Simulation summary

At the TASK level, CHF3 [P6_3] (at a pressure of 8 GPa) shows a me* of 4.51 m₀.
According to PET-MAD-S 1.6 (machine-learned potential), Bi2GaIn [C2/m] (+0.8% equibiaxial strain in (001)) has a cell volume per atom of 28.5 Å3/atom.
At the PBEsol level, HgBe2Te3 [Imm2] shows a static dielectric constant κ of 12.7.
At the r2SCAN+D3(BJ) level, C18H10Cl2O2S2 [P-1] (at 0.5 GPa) shows a cell volume per atom of 10.6 Å3/atom. When C18H10Cl2O2S2 (P-1) at ambient pressure is measured, the volume is 11.20 Å³/atom (130 K, diffraction).
At the r²SCAN level, MgO4V2 [I4_1/amd] (at a pressure of 5 GPa) shows a ΔV/V0 of -2.502 %.
According to r²SCAN, CaIn2Te4 [I422] (-4.5% equibiaxial strain in (001), other strain components zero) (remark: doubtful) has a me* of 0.26 m₀.
According to EAM (force field), Ag3Al2Co2 [C2/m] (-1.6% equibiaxial strain in (001)) has a cell volume per atom of 15.1 Å3/atom.
According to RPA@r2SCAN, MoPtTi2 [P4/mmm] has a formation enthalpy of -0.59 eV atom⁻¹.
At the HSE06 level, CaMnNa2O8P2 [P-3m1] shows a density of 3.338 g cm⁻³, a mean nearest-neighbour (NN) spacing of 1.734 Å, a lattice constant a of 5.323 Å, a cell length c of 6.709 Å and an average distance from the Ca site to its 6 nearest neighbors of 2.554 Å.
At the PBEsol level, Co3Ir2Si5 [P4/mmm] shows a formation enthalpy of -0.46 eV atom⁻¹.
At the vdW-DF3-opt2 level, PdSe [R-3m] shows a cell volume per atom of 19.4 Å3/atom. Experimentally, PdSe (P42/mbc) has a volume of 19.50 Å³/atom (153 K, diffraction).
At the PET-OMat-S (machine-learned potential) level, Ag2B2SSe3 [C2] (C2-ordered, unlike-pair fraction 33%) shows a transverse acoustic velocity vT in polycrystalline form of 1.621 km s⁻¹ and a θD^el of 206.3 K.
According to LDA, Ge2RuSn3Y3 [P-62m] has a mean density of states in a window of roughly ±0.2 eV centred on EF of 0.552 states/eV per atom.
At the HSE06 level, Fe3Pt12Al [P4/mmm] (+2.25% biaxial strain in the (001) plane, other dimensions held) (remark: doubtful) shows a strain energy of 23.25 meV atom⁻¹ and an average in-plane stress (tensile positive) of 10.66 GPa.
According to HSE06, MgC2 [P42/mnm] (+0.8% biaxial strain in the (001) plane) has a cell volume per atom of 12.8 Å3/atom.
According to SevenNet-0 (machine-learned potential), O12Si2Y5 [C2/m] has a formation enthalpy of -3.22 eV atom⁻¹.
According to HSE06, I5TlZn2 [C2] (at the lattice parameters of CsZn2I5) has a computed bandgap of 4.04 eV.
According to r²SCAN, CrLa2MgO6 [R-3] (+1.6% equibiaxial strain in (0001), other strain components zero) has a mean nearest-neighbour (NN) spacing of 2.047 Å, a minimum first-shell distance around O of 1.933 Å and a maximum distance from O to its first-shell neighbors of 2.066 Å.
According to r²SCAN, Au3In [I4/mmm] has a reflectivity at 589 nm of 74.18 %, a real part of the complex refractive index at 589 nm of 1.478, an optical constant k at λ = 589 nm of 4.094, a real part of the complex refractive index at 193 nm of 1.514 and an optical constant k at λ = 193 nm of 1.671.
According to PBEsol, AsCs2Mg4Na2Sb3 [I4mm] has a direction-averaged hole mass mh (harmonic mean) of 0.488 m₀, a Voigt–Reuss–Hill shear modulus of 9.04 GPa, a VRH Young's modulus of 23.32 GPa, an elastic stiffness constant C11 of 44.39 GPa and an elastic stiffness constant C12 of 12.18 GPa.
According to HSE06, Fe3O8Pb2Y [P4/mmm] (at the lattice parameters of Ba2YFe3O8) has a total magnetic moment per atom of 1.07 μB per atom.
At the r²SCAN level, BIn3N2P2 [P3m1] (-2.4% equibiaxial strain in (0001)) shows an out-of-plane strain normal to (0001) of 1.217 %.
According to rVV10, C6H16O4P2 [P-1] has a me* of 1.12 m₀.
At the vdW-DF2 level, NaCl-type BiSc shows a formation enthalpy of -0.63 eV atom⁻¹.
At the PBEsol level, tetragonal FOY shows a cell volume per atom of 13.1 Å3/atom. Measurements on FOY (R-3m) find a volume of 13.10 Å³/atom (diffraction).
At the MACE-MPA-0 (machine-learned potential) level, HfNi4Zr [P-3m1] shows a bulk modulus B0 of 166 GPa.
At the HSE06 level, Fe2ReSi3 [Cmmm] shows a mean density of states in a window of roughly ±0.2 eV centred on EF of 0.303 states/eV per atom, a DOS spin polarization near EF of -4.06 % and a highest spin moment of any atom of 2.577 μ_B.
At the r²SCAN level, AlCo6Cu3In2 [C2/m] (remark: doubtful) shows a cell volume per atom of 12.9 Å3/atom.
At the TASK level, HfTeSe4 [P2/m] shows a me* of 0.23 m₀.
At the r²SCAN level, χ-Co3W (-1.2% equibiaxial strain in (0001)) (remark: doubtful) shows a strain energy of 6.685 meV atom⁻¹ and an average in-plane stress (tensile positive) of -8.201 GPa.
At the SCAN level, TaCoPtAl [F-43m] shows a cell volume per atom of 14.4 Å3/atom.
According to r2SCAN+rVV10, AuPdTi8Zn2 [I4/mmm] has a formation enthalpy of -0.32 eV atom⁻¹.